Calculated properties

Calculations on trigonal Ni₅Cu₃In₄ intermetallic (#156) (on the lattice of Ni5Ag3In4) with DFT-LDA yield a DOS within ~0.4 eV of EF of 0.685 states/eV per atom. Calculations on rhombohedral iron silicide (Fe₁₂Si₅) (#155) with PBEsol+DMFT yield a largest paramagnetic-state d-shell local moment at long times of 1.880 μ_B and a maximum instantaneous local moment of a d shell of 2.380 μ_B. Calculations on Cd3SnSi2O8 (C2/m) with BEEF-vdW yield a median of the optical transition energies of 6.654 eV. Calculations on tetragonal lanthanum molybdenum oxide (La₂MoO₆) (#121) with B3PW91 yield a calculated direct band gap of 5.356 eV. Experiment gives La2MoO6 (I-42m) a band gap of 3.65 eV (powder, absorption edge from reflection spectrum).